cubic perovskite SrMoO₃ by PET-MAD-S 1.6 (machine-learned potential) → G_Hill 77.20 GPa, polycrystalline Young's modulus (Hill) 201.6 GPa, elastic stiffness coefficient c11 311.3 GPa, elastic stiffness coefficient c12 103.2 GPa, elastic stiffness coefficient c44 63.11 GPa, Poisson's ratio from the Hill-averaged bulk and shear moduli 0.305; vs experiment: shear modulus = 70 GPa (cubic perovskite)
La4RhAg2In (R-3m) by r²SCAN → volume 27.1 Å3/atom
Lu₂GaSi₂ (No. 71) by PBEsol → density of states N(E) averaged over approximately EF ± 0.2 eV 0.416 states/eV per atom
Ti2Re2S7Te (Pm) by HSE06+D3(BJ) → density of states N(E) averaged over approximately EF ± 0.4 eV 0.203 states/eV per atom
C6H7ClO3 (P1) by r²SCAN+D3(BJ) → E_form -0.29 eV atom⁻¹
ordered InP₀.₂As₀.₈ (No. 44), +2.25% biaxial strain in the (100) plane, other dimensions held by r²SCAN → avg. NN distance rNN 2.647 Å, shortest P nearest-neighbour distance 2.612 Å, d_max from P to its first coordination shell 2.616 Å
YCo₃ (No. 166), +1.6% uniaxial strain along [0001] by PBEsol → density of states N(E) averaged over approximately EF ± 0.4 eV 1.327 states/eV per atom, spin polarisation of the electronic states near the Fermi level -55.73 %, largest local spin magnetic moment μ_spin 1.433 μB, strain energy per atom 1.722 meV per atom, stress along the uniaxial loading direction (positive for tension) 2.681 GPa; vs experiment: unstrained YCo3 (R-3m): ordered moment = 0.65 μB (for Co, 50 K, neutron powder diffraction)
BeZnSeTe (No. 25) by TASK → calculated minimum direct band gap 2.751 eV
Hf₂Nb₂Si₃ (No. 12) by PBEsol → density of states N(E) averaged over approximately EF ± 0.2 eV 0.392 states/eV per atom
Ba₅AuZn₄ (No. 123), +1.5% uniaxial strain along [100], other dimensions held by r²SCAN+rVV10+SOC → density of states N(E) averaged over approximately EF ± 0.2 eV 0.863 states/eV per atom
pre-perovskite PbTiO₃ (No. 87), at 15 GPa by r²SCAN → hole conductivity effective mass (directional harmonic mean) 0.858 m0
Al₂B₆N₅P₃ (No. 156) by LAK → average electron effective mass 0.68 m0